First-principles data

Cu2HfP2 in P-3m1, (10-11) face, 8.6-Å-thick slab by PBEsol → E_surf 1.84 J/m2
CaLi2O4Si in I-42m, (100) face, 12.6-Å-thick slab by SCAN (remark: doubtful: the cell may not be fully relaxed) → E_vac − E_VBM 7.16 eV
InTaS2Se2 in P21/c by PBE (remark: doubtful: it includes the strain energy of another functional's geometry) → heat of formation -0.48 eV atom⁻¹
antifluorite Rb2Se, (111) face, 9.2-Å-thick slab by PBE → E_surf 0.14 J/m2
MgO in Fm-3m, neutral Mg vacancy, 32-atom cell, Mg-rich by r2SCAN (remark: doubtful: it includes the strain energy of another functional's geometry) → formation enthalpy 9.29 eV
α-SnO in P4/nmm, sheet, 2 layers by LDA → E_vac − E_VBM 4.54 eV [experimental value: SnO (P4/nmm): ionisation energy = 4.65 eV (film, p-type, measured in air, photoelectron spectroscopy in air)]
BaGeMn in P4/nmm by PBE → N(E) within ~0.4 eV of E_F 0.865 states/eV per atom, spin polarization near the Fermi level -28.96 %, largest atomic spin magnetic moment 2.431 μ_B [experimental value: ordered moment = 3.7 μB (for Mn, by neutron diffraction)]
delafossite CoO2Pt, (11-20) face, 7.0-Å-thick slab by r2SCAN → E_surf 1.68 J/m2
MoSeTe in Cm by rev-vdW-DF2 → unit-cell parameter a 27.95 Å, lattice parameter b 3.425 Å, lattice parameter c 5.928 Å, density 7.247 g/cm³, average nearest-neighbor distance 2.607 Å, lattice angle β of the conventional cell 102.2 deg
LiAuO in I4/mmm, (100) surface, 13.8 Å film by r2SCAN+SOC → work function 6.01 eV
SnSiO4 in C2221, F substituting for O (site 1 of 2), 1 in 16 by PBEsol (remark: doubtful: it includes the strain energy of another functional's geometry) → ΔE_sub 0.14 eV
rock-salt HfC in Fm-3m, (001) surface, 4.6 Å film by PBEsol (remark: doubtful) → work function 3.12 eV [experimental value: HfC (Fm-3m): work function = 3.4 eV]
ordered Sc0.75In0.25N in Pm-3m by PBE → conduction-band effective mass 0.31 m0
α-N4Si3, Va_{Si}⁰ (site 2 of 2), 28-atom simulation cell, N-rich chemical potentials by PBE → formation enthalpy 8.76 eV
CuF4In in C2/m by MS2 → calculated energy gap 0.17 eV
Si3C in R3m, (11-20) surface, 6.6 Å film by PBEsol → average nearest-neighbor distance 1.983 Å, geometric slab thickness excluding atomic radii 6.451 Å, minimum distance between any two atoms 1.828 Å
TeZn in F-43m, (110) face, 17.2-Å-thick slab by RPBE → calculated E_g^dir 1.807 eV [experimental value: bulk TeZn (sphalerite, F-43m): band gap = 2.2 eV]
CdMg4O7Zn2 in C2/m by SevenNet-l3i5 (machine-learned potential) → volume 10.5 Å³/atom
ordered Ba0.75Sr0.25SnO3 in Im-3m by rigid-ion Morse (force field) → volume 13.9 Å³/atom
GeSb2Se4 in R3m by r2SCAN → harmonic average of the effective mass of holes over crystal directions 0.153 m0
w-InN, (10-10) face, 9.2-Å-thick slab by PBE → calculated E_g^dir 0.333 eV [experimental value: bulk InN (wurtzite, P63mc): band gap = 0.7 eV (298 K, approximate)]
alpha-quartz O2Si in P3_121, Va_{Si}⁰, supercell size: 27 atoms by LDA → net spin magnetisation per cell 4 μ_B, largest atomic spin magnetic moment 0.589 μ_B
gray As in R-3m, sheet, 2 layers by LDA → electron affinity χ 4.15 eV
rock-salt CdO, (001) face, 12.0-Å-thick slab by optB86b-vdW (remark: doubtful: it includes the strain energy of another functional's geometry) → E_surf 0.88 J/m2 [experimental value: CdO (Fm-3m): mean surface energy = 0.5 J/m² (rough surface enthalpy from heat of dissolution of powder, heat of solution calorimetry)]
ordered In0.125Ga0.625Sc0.25N in P-42m, Sc_{Ga}⁰ (site 2 of 2), supercell size: 32 atoms by HSE06 → calculated largest energy gap near the Fermi level 3.286 eV, calculated HOMO-LUMO gap 3.286 eV
GeIrPd in P4/nmm, Zn_{Pd}, 1 out of 8 by PBE → N(E) within ~0.4 eV of E_F 0.539 states/eV per atom
ordered InSe0.75S0.25 in P3m1, Va_{Se}⁰ (site 2 of 3), supercell size: 32 atoms, reference: pure elements by PET-OMat-S+D3(BJ) (machine-learned potential) → formation enthalpy 2.30 eV
ordered AgAl0.75Ga0.25SeTe in C2 by PBEsol → harmonic average of the effective mass of holes over crystal directions 0.216 m0, ΔH_mix relative to AgAlSeTe (I212121) and AgGaSeTe (I212121) 0.508 meV atom⁻¹
Bi2Sb2S3TeSe2 in Pm by PBE+D3(BJ) → volume 26.7 Å³/atom
Co2Si2Zr in I4/mmm, (100) face, 7.4-Å-thick slab by PBEsol → work function 4.59 eV
MgPb in C2/m, (100) face, 16.4-Å-thick slab by PBEsol → E_surf 0.43 J/m2
CsCl-type AuCs, (110) face, 12.4-Å-thick slab by PBEsol → E_vac − E_VBM 3.84 eV [experimental value: AuCs (Pm-3m): ionisation energy = 4 eV (photoemission threshold)]